Computed values

* Pb3CdTe4 (space group P4/mmm): r2SCAN meta-GGA volume 33 Å³/atom
* CuCl2, sheet: DFT (PBE) mean distance to the nearest neighbour 2.282 Å, height between the outermost atoms 2.743 Å, shortest distance from Cu to its first shell of neighbours 2.282 Å, longest distance from Cu to its first shell of neighbours 2.282 Å
* WC-type MoN (space group P-6m2): PET-MAD-S 1.6 (machine-learned potential) bulk modulus 261 GPa; vs experimental value: MoN (P63mc): bulk modulus 360 GPa (polycrystal, ultrasonic velocities)
* Ga3TeSe2 (space group Cm, No. 8), -3.6% isotropic strain within the (001) plane: MACE-MPA-0+D3(BJ) (machine-learned potential) volume 25 Å³/atom
* Ti2WMoC4 (space group C2/m), +2% biaxial strain in the (001) plane: r2SCAN meta-GGA density of states within about 0.2 eV of the Fermi level 0.314 states/eV per atom, energy relative to the unstrained cell 16.77 meV/atom, mean in-plane stress, positive in tension 12.84 GPa
* CoNi4Si10 (space group R-3m, No. 166), +2% [0001] uniaxial strain: GFN1-xTB (tight binding) energy relative to the unstrained cell 0.983 meV/atom, uniaxial stress, positive in tension 0.689 GPa
* fluorite-type strontium chloride (space group Fm-3m, No. 225): GW (G0W0 from PBE) calculated band gap 7.8 eV; vs experimental value: band gap 7.5 eV
* Mn4Pd2AlBi (space group Cm): DFT (PBE) (remark: not the ground state) net moment 1.7 μB/atom